First-principles data

Within PBEsol, a neutral Oᵢ center in monoclinic CsH₂PO₄ (P2₁/m) (periodic cell with 32 atoms) (remark: doubtful: the cell's symmetry or starting geometry may have kept it from a lower structure) is found to have a max. atomic spin moment ms of 1.406 μB. Within r²SCAN, the (010) surface of Y2GaAlN4 (Cm) (7.0 Å film) (remark: doubtful: it includes the strain energy of another functional's geometry) is found to have a specific surface energy of 0.9 J/m2. Within revPBE, SnGeSi₁₀ (Pm) (remark: doubtful: the gap is so narrow that the bands may be inverted) is found to have a harmonic average of the effective mass of holes over crystal directions of 0.252 m₀. A neutral Va_Sn center (next to 4 S and 2 Se) in a sheet of SnSSe (periodic cell with 27 atoms) was studied in PBE (remark: doubtful), where its EA equals 4.8 eV. As measured, undoped GaP0.5As0.5 (alloy, F-43m) has a band gap of 2.0 eV (300 K). Within PBE, a neutral Va_As center in ordered GaP₀.₅As₀.₅ (P3m1) (periodic cell with 36 atoms) is found to have a theoretical max. energy gap near EF of 0.312 eV and a theoretical ε(lowest unoccupied) − ε(highest occupied) of 0.000 eV. Within PBE, the (010) surface of Al2B2N3P (Cm) (5.4 Å film) is found to have an EA of 3.0 eV. Within PBEsol, B20 NiSi(0 0 1) surface (d_slab = 11.2 Å) is found to have a N(E) within ~0.2 eV of EF of 0.343 states/eV per atom. Experimentally, GaAs (F-43m) has an electron affinity of 4 eV (clean surface, approximate value). wurtzite GaAs(101̄0) surface (d_slab = 7.0 Å) was studied in PBEsol, where its EA equals 4.0 eV. Hf3TiO8 (I-42m) was studied in PET-MAD-S 1.6+D3(BJ) (machine-learned potential), where its volume equals 11 Å3/atom. A 2D sheet of ReMoS₄ (Cm) (number of layers: 1) was studied in LDA, where its work function φ equals 4.8 eV. A 2D sheet of Sb₂SeTe₂ was studied in PBE+D3(BJ) (remark: doubtful), where its EA equals 4.6 eV. Within r²SCAN, CoLiF₄(0 1 0) surface (P2₁/c) (d_slab = 7.2 Å) (remark: not the ground state) is found to have a max. atomic spin moment ms of 2.929 μB. Within r²SCAN, a neutral Va_O center in a sheet of ZnH₂O₂ (periodic cell with 35 atoms) (remark: doubtful) is found to have an ionization potential (IP) of 3.9 eV. AlGa₂N₂Sb (Cm) was studied in LDA, where its N(E) within ~0.4 eV of EF equals 0.160 states/eV per atom. Within PBEsol, a neutral Ge vacancy (site 2 of 2) in SiGe2N4 (P21/m) (28-atom cell) is found to have a net spin magnetisation per cell of 4 μB and a max. atomic spin moment ms of 0.593 μB. AlB₃As₄ (P4̄3m) was studied in MACE-MPA-0 (machine-learned potential), where its volume equals 16 Å3/atom. Within AM05, a neutral Va_Al center in H-phase AlTi₂C (32-atom supercell, referenced to the pure elements) (remark: doubtful: it includes the strain energy of another functional's geometry) is found to have an E_f of 3.1 eV. A thin (111)-oriented layer of Pt (thickness ≈ 9 Å, Rh substituted for the outermost Pt) was studied in PBEsol, where its net magnetization equals 0.4 Bohr magnetons per atom. Within vdW-DF-cx, a 2D sheet of ordered SiAs₀.₅P₀.₅ (Cm) (number of layers: 1) (remark: doubtful) is found to have an ionization potential (IP) of 5.7 eV. ordered W₀.₇₅Mo₀.₂₅(0 1 0) surface (P2₁/m) (d_slab = 6.7 Å) was studied in PBEsol, where its theoretical VBM–CBM gap equals 0.0 eV. orthorhombic MgSiN₂(0 1 0) surface (Pna2₁) (d_slab = 16.2 Å) was studied in PBE, where its ionization potential (IP) equals 5.5 eV. Cd substituting for In (next to 3 As and 1 Sb) in In2Ga2As3Sb (Pm) (1 in 8) was studied in PBE (remark: doubtful), where its substitutional energy equals 0.4 eV. Ga₂Co₂ZnMn₃N₂ (Fmmm) was studied in PET-OMat-S (machine-learned potential), where its formation enthalpy equals -0.1 eV atom⁻¹. Within PBEsol, a Ti_In center (site 4 of 4) in AlIn₂Sb₃ (Cm) (doped with 25% titanium) is found to have a theoretical ε(lowest unoccupied) − ε(highest occupied) of 0.000 eV. Within WC, a P_Se center in Bi₂O₂Se (I4/mmm) (1 in every 5 substituted) is found to have a max. atomic spin moment ms of 0.447 μB. Within PET-OMat-S+D3(BJ) (machine-learned potential), ordered GaSe₀.₅S₀.₅ (P6₃mc) is found to have a volume of 23 Å3/atom. A sheet of α-GeSe (Pnma) (1 layer) was studied in GLLB-SC (remark: doubtful), where its harmonic average of the effective mass of holes over crystal directions equals 0.189 m₀. Within LDA, a 2D sheet of Sb₂S₃ (Pnma) (number of layers: 1) is found to have an EA of 4.6 eV. Within PBEsol, AlCuTe₂ (P3m1) (remark: doubtful) is found to have a GH of 15.09 GPa, an E_VRH of 41.44 GPa, a C11 of 74.83 GPa, a C12 of 56.55 GPa, a C13 of 30.11 GPa and a C33 of 108.3 GPa. A Ga_Ge center in ordered TiSi₀.₅Ge₀.₅ (Pmmm) (1 in every 8 substituted) was studied in PBEsol, where its substitutional energy equals 0.1 eV. The (11-20) surface of LaY (P-6m2) (10.7 Å film) was studied in vdW-DF-C09, where its N(E) within ~0.2 eV of EF equals 1.548 states/eV per atom. A thin (001)-oriented layer of ZrO₂ (thickness ≈ 14 Å, S substituted for the outermost O) was studied in PBE, where its ionization potential (IP) equals 6.8 eV.